According to PET-OMat-S (machine-learned potential), Sn2GePb5 (space group No. 6) (+4.5% biaxial strain in the (001) plane, other dimensions held) has an E_strain of 30.79 meV/atom and an average in-plane stress (σxx + σyy)/2 (tensile > 0) of 2.562 GPa. Measurements on KZnSb (P63/mmc) find a volume of 31.24 Å³/atom (diffraction). At the DFT-r2SCAN level, KZnSb (space group No. 216) shows a volume of 27.9 A^3/atom. At the DFT-PBEsol level, In5Al2As5P2 (space group No. 160) shows a volume of 25.8 A^3/atom. According to HSE06+D3(BJ), ordered GaTe0.25S0.75 (space group No. 156) has a computed VBM–CBM gap of 0.93 eV. At the DD-RSH-CAM level, ScGaCO (space group No. 166) shows a computed smallest direct gap of 2.434 eV. According to PBEsol+SOC, Pd3CoAg2 (space group No. 123) has a net magnetic moment μ of 0.42 μB per atom. According to LDA (VWN), Mo2Pd5Ir (space group No. 38) (+3.38% shear strain between [100] and [001]) has a computed VBM–CBM gap of 0.00 eV. At the DFT-PBEsol level, B27 TiSi (+1% biaxial strain in the (001) plane) (remark: without LO-TO splitting) shows a highest-frequency Γ mode without LO–TO splitting of 450 1/cm. According to DFT-PBEsol, PtCoSi (space group F-43m) (on the lattice of PtPdSi) has a near-Fermi-level density of states (DOS, window half-width ≈ 0.2 eV) of 0.660 states/eV per atom, an average band velocity magnitude at EF of 4.598 10⁵ m/s, a maximum spin magnetic moment on a single atom of 0.000 Bohr magnetons, an unscreened plasma energy averaged over polarisation directions of 5.353 eV and a directionally averaged resistivity–mean free path product of 9.431 10⁻¹⁶ Ω m². At the rVV10 level, Hg3GeS4 (space group No. 1) shows an incompressibility of 38 GPa. At the MS-PBEl level, Ti2PtAl3 (space group No. 156) shows a near-Fermi-level density of states (DOS, window half-width ≈ 0.2 eV) of 0.553 states/eV per atom. At the r2SCAN+D3(BJ)-ATM level, ordered LiZnAs0.75P0.25 (space group No. 8) shows a formation energy of -0.61 eV/atom.